- Ca$_{4}$SeO$_{3}$ (Pm$\bar{3}$m, No. 221): WC (remark: doubtful: it includes the strain energy of another functional's geometry) energy of mixing from CaO and CaSe in the Fm-3m structure 387.6 meV/atom
- Hg$_{3}$Sb$_{2}$ (P$\bar{3}$m1, No. 164): PBE+D3(BJ) density of states within about 0.2 eV of the Fermi level 0.435 states/eV per atom
- MoH2 (Fm-3m): PBEsol electrons' mean free path at 300 K 3.129 nm
- NaCl-type YS, +1.6% (001) biaxial strain, out-of-plane dimension fixed: r2SCAN theoretical band gap 0.00 eV [expt.: unstrained YS (Fm-3m): band gap = 0 eV (a metal, no gap)]
- AlInCdO$_{4}$ (R3m, No. 160): r2SCAN mean electron effective mass 0.26 electron masses
- rock salt CsBr: PET-OMAD-S (machine-learned potential) longitudinal speed of sound in a polycrystal 2.259 km/s, transverse speed of sound in a polycrystal 1.204 km/s, elastic Debye temperature 111.4 K [expt.: CsBr (CsCl type, Pm-3m): longitudinal speed of sound = 2.491 km/s (single crystal, 286 K, Hill average of single-crystal constants, ultrasonic pulse), transverse speed of sound = 1.413 km/s (single crystal, 286 K, Hill average of single-crystal constants, ultrasonic pulse); CsBr (Pm-3m): Debye temperature = 136 K (from elastic constants)]
- Zn$_{2}$CaP$_{2}$ (P$\bar{3}$m1, No. 164): LDA (VWN) hole mass (harmonic mean over directions) 0.210 m_e
- α-Ti, under 6 GPa: RPBE resistivity times mean free path, ρλ (in the basal plane) 12.51 10⁻¹⁶ Ω m², resistivity times mean free path, ρλ (along c) 9.778 10⁻¹⁶ Ω m²
- Ga$_{2}$InSb$_{3}$ (I$\bar{4}$m2, No. 119): PBE formation energy -0.15 eV per atom
- half-Heusler InLiGe (F$\bar{4}$3m, No. 216): PBEsol (remark: without LO-TO splitting) highest zone-center phonon frequency 258 cm⁻¹
- AuCu3-type In$_{3}$Y, (001) plane strained biaxially by -3%: LDA density of states within about 0.2 eV of the Fermi level 0.452 states/eV per atom, energy relative to the unstrained cell 19.88 meV/atom, mean in-plane stress, positive in tension -4.490 GPa
- Ta3InC (Pm-3m): r2SCAN formation energy -0.07 eV per atom
- NaI (Fm-3m): PBEsol density 3.785 g/cm³, mean distance to the nearest neighbour 3.204 Å, lattice constant a 6.408 Å, mean distance from the I site to its 6 nearest neighbours 3.204 Å [expt.: density = 3.667 g/cm³ (NaCl type, 293 K, X-ray), a = 6.473 Å (rocksalt, 298 K)]
- Na$_{2}$Te (Fm$\bar{3}$m, No. 225): PW91 mean electron effective mass 0.21 electron masses
- rock salt TiC, under 6 GPa: PBEsol lattice constant a 4.262 Å, density 5.137 g/cm³, mean distance to the nearest neighbour 2.131 Å, shortest distance from C to its first shell of neighbours 2.131 Å, longest distance from C to its first shell of neighbours 2.131 Å, change in volume -2.127 % [expt.: TiC (Fm-3m) at ambient pressure: a = 4.324 Å (X-ray diffraction); TiC (cubic, Fm-3m) at ambient pressure: density = 4.93 g/cm³ (293 K)]
- VTaN$_{2}$ (Imm2, No. 44): SevenNet-0 (machine-learned potential) (remark: without LO-TO splitting) highest zone-center phonon frequency 471 cm⁻¹